Computed values

Compound  Symmetry  Case  Method  Remark  Result  experiment
MgZn3S2Se2  R3m  -  HSE06  -  calculated min. direct gap 2.669 eV  -
NaNCO  Cmcm  on the lattice of AgNCO  MS0  -  calculated min. direct gap 5.463 eV  -
C<sub>18</sub>H<sub>16</sub>Se<sub>2</sub>  P2<sub>1</sub>/c  -  vdW-DF3-opt1  -  calculated min. direct gap 2.524 eV  -
tetragonal BaWO<sub>4</sub>  -  biaxially strained by -2.25% in the (001) plane  HSE06@PBE  -  calculated min. direct gap 6.604 eV  -
C<sub>9</sub>H<sub>5</sub>F<sub>3</sub>MoO<sub>3</sub>  P1  -  DD-r²SCANH  -  calculated min. direct gap 6.000 eV  -
Pb<sub>5</sub>MgSe<sub>3</sub>Te<sub>3</sub>  P3m1  biaxially strained by -1.5% in the (11-20) plane  r2SCAN  -  calculated min. direct gap 0.938 eV  -
LuZrNO2  I212121  at 8 GPa  mBJ  -  calculated min. direct gap 3.710 eV  -
C10H12N2  P21/c  at 1 GPa  non-SCC DFTB+LJ (tight binding)  -  calculated min. direct gap 5.688 eV  -
LiNbFeSn  F-43m  +1% biaxial strain in the (001) plane  optB86b-vdW  -  calculated min. direct gap 1.220 eV  -
ZrTiSnS<sub>6</sub>  P3m1  -  HSE06  -  calculated min. direct gap 1.460 eV  -
chalcopyrite AgAlS2  I-42d  -  HSE12  -  calculated min. direct gap 3.584 eV  band gap = 3.13 eV (chalcopyrite)
Al8P7As  Fmm2  on the lattice of Ga8P7As  mBJ  -  calculated min. direct gap 2.321 eV  -
Ba<sub>2</sub>CN<sub>2</sub>H<sub>2</sub>  P-3m1  -  B1WC  -  calculated min. direct gap 4.298 eV; G<sub>H</sub> 11.61 GPa; aggregate Young's modulus Y (VRH) 31.91 GPa; c<sub>11</sub> 66.72 GPa; c<sub>12</sub> 27.95 GPa; c<sub>13</sub> 30.03 GPa  -
MgSnF<sub>6</sub>  P312  -  r2SCAN  -  calculated min. direct gap 6.148 eV  -
Hf<sub>2</sub>ZrNi<sub>4</sub>Sb<sub>4</sub>  I-42m  -  HISS  -  calculated min. direct gap 1.272 eV  -
AuRhO<sub>2</sub>  R-3m  under +1.8% shear between [1-100] and [0001]  SCAN0  doubtful  calculated min. direct gap 3.463 eV  -
C<sub>26</sub>H<sub>18</sub>Se<sub>2</sub>  P-1  at p = 2 GPa  HSE06+D3  -  calculated min. direct gap 2.616 eV  -
Ca4TaNbO9  P3c1  -  TASK  -  calculated min. direct gap 5.109 eV  -
Li3MoO3F3  R3  -  DD-r²SCANH  -  calculated min. direct gap 7.698 eV  -
Li<sub>2</sub>InGaSe<sub>2</sub>Te<sub>2</sub>  P1  -  HSE06  -  calculated min. direct gap 1.169 eV  -
ZrGeO4  P4/nbm  +2% biaxial strain in the (001) plane  evGW0@r²SCAN  -  calculated min. direct gap 5.326 eV  -
monoclinic ZrO<sub>2</sub>  P2<sub>1</sub>/c  -  MN15  -  calculated min. direct gap 7.105 eV  smallest direct gap = 5.3 eV (monoclinic, electron energy loss spectroscopy)
C<sub>22</sub>H<sub>8</sub>NiO<sub>6</sub>S<sub>12</sub>  P2<sub>1</sub>/c  -  HSE06+D3(BJ)  -  calculated min. direct gap 0.846 eV  -
Cu<sub>3</sub>AgZn<sub>2</sub>Si<sub>2</sub>Te<sub>8</sub>  C2  +1% biaxial (010) strain at constant perpendicular cell length  ωB97X  -  calculated min. direct gap 5.125 eV; median energy of optical transitions 9.043 eV  -